Computed values

- Cd4S2SeTe (space group P3m1): PBEsol bulk modulus 52 GPa
- ZnGeN2 (space group P3m1): MACE-MPA-0 (machine-learned potential) volume 12.1 Å³ per atom [lab value: ZnGeN2 (Pna21): volume 11.40 Å³/atom (diffraction)]